First-principles data

At the optB88-vdW level, a rocksalt hafnium nitride(001) slab (15.9 Å film) shows a work function Φ of 2.3 eV. Measurements on HfN (Fm-3m) find a work function of 3.7 eV.
At the LDA (VWN) level, the (001) surface of rock-salt TiN (space group Fm-3m) (10.6 Å film) shows an electronic DOS in a window of about ±0.2 eV centered on the Fermi energy of 0.433 states/eV per atom.
At the HSE06@PBE level, a monoclinic Ga3As2Sb(010) slab (space group Cc, No. 9) (3.6 Å film) shows a theoretical minimum direct band gap of 2.377 eV.
At the PBE+D3(BJ) level, hexagonal niobium diselenide (NbSe2) (space group P6_3/mmc, No. 194) shows a V/N of 20 Å3/atom. Experiment gives NbSe2 (P63/mmc) a volume of 21.44 Å³/atom (diffraction).
According to PBEsol+D3, Ge substituting for Ga in InGaO3 (space group R3c) (1 in 8) (remark: doubtful: it includes the strain energy of another functional's geometry) has a ΔE_sub of 1.4 eV.
According to LDA, a sheet of SnCuO2 (space group P4mm) (1 layer) (remark: doubtful) has an electronic DOS in a window of about ±0.2 eV centered on the Fermi energy of 0.280 states/eV per atom.
According to PBE, a neutral zirconium-on-gallium antisite defect in tetragonal Zr2Ga (space group I4/mcm, No. 140) (24-atom cell) has an electronic DOS in a window of about ±0.4 eV centered on the Fermi energy of 0.931 states/eV per atom.
At the r²SCAN level, a neutral As vacancy (next to 3 Al and 1 Ga) in GaAl3PAs3 (space group Pm) (32-atom cell, from the pure elements) (remark: doubtful: it includes the strain energy of another functional's geometry) shows a defect formation energy of 4.2 eV.
At the PBE level, a substitutional sodium impurity at the magnesium site (site 2 of 2) in orthorhombic Mg6CdZnSe8 (space group Cmmm, No. 65) (1 in 12) shows a theoretical maximum bandgap in the neighbourhood of the Fermi energy of 0.873 eV and a theoretical ε(lowest unoccupied) − ε(highest occupied) of 0.000 eV.
At the LDA level, a neutral antimony-site vacancy (site 2 of 2) in triclinic Sb4S3Te3 (space group P-1, No. 2) (30-atom cell) shows a theoretical ε(lowest unoccupied) − ε(highest occupied) of 0.000 eV.
At the r²SCAN level, orthorhombic ScIn2AlN4 (space group Pmmm, No. 47) (remark: doubtful) shows a harmonic mean of the directional hole effective masses of 0.520 mₑ.
At the r2SCAN+D3(BJ) level, zincblende cadmium telluride shows a VRH Poisson's ratio of 0.352, a polycrystalline longitudinal elastic wave velocity v_l of 3.255 km/s, a transverse sound velocity v_t of the polycrystalline aggregate of 1.557 km/s and an elastic-constant Debye temperature T_D of 159.9 K. Measurements on CdTe (F-43m) find a Poisson's ratio of 0.41 (zincblende), a longitudinal speed of sound of 3.4 km/s (zincblende, 300 K), a transverse speed of sound of 1.7 km/s (zincblende, 300 K) and a Debye temperature of 163 K (zinc blende, from elastic constants).
At the PBEsol level, trigonal PtCo2Ni (space group P3m1, No. 156) shows an electronic DOS in a window of about ±0.4 eV centered on the Fermi energy of 0.995 states/eV per atom, a spin polarization around the Fermi energy of -57.27 % and a maximum local spin moment of 1.752 μB.
According to r²SCAN, tetragonal lutetium nickel borocarbide (LuNi2B2C) (space group I4/mmm, No. 139) has an a of 3.447 Å, a unit cell dimension c of 10.54 Å, a density of 8.647 g/cm3, an avg. NN distance r_NN of 1.841 Å and a minimum nearest-neighbour distance of 1.490 Å. In experiments on LuNi2B2C (I4/mmm), a = 3.463 Å (298 K).
According to RPBE, an orthorhombic TiNiSi2(100) slab (space group Pmn2_1, No. 31) (9.5 Å film) has an electronic DOS in a window of about ±0.2 eV centered on the Fermi energy of 0.477 states/eV per atom.
According to PET-MAD-S 1.6 (machine-learned potential), hexagonal cadmium sulfide (CdS) (space group P6_3mc, No. 186) has a V/N of 25 Å3/atom. In the lab, CdS (F-43m) shows a volume of 24.81 Å³/atom (diffraction).